Simulation summary

| crystal | space group | system | method | remark | result | measured |
|---|---|---|---|---|---|---|
| Nb2MoSi6 | C222 | -2.25% biaxial strain in the (001) plane | MACE-MPA-0 (machine-learned potential) | - | strain-induced change in total energy 18.53 meV atom⁻¹; ⟨σ<sub>∥</sub>⟩ (tension positive) -9.851 GPa | - |
| delta-GaSe | P6<sub>3</sub>mc | - | PBE+D3(BJ) | - | CBM effective mass 0.11 m₀ | GaSe (phase not stated): electron mass 0.3 m_e (along c, direct-gap conduction band minimum) |
| WMoO6 | Pm | +3.6% biaxial strain in the (001) plane | rev-vdW-DF2 | doubtful | CBM effective mass 1.30 m₀ | - |
| SnSO<sub>4</sub> | Pnma | - | rVV10 | - | atomic volume 13.8 Å³/atom | volume 13.87 Å³/atom (diffraction) |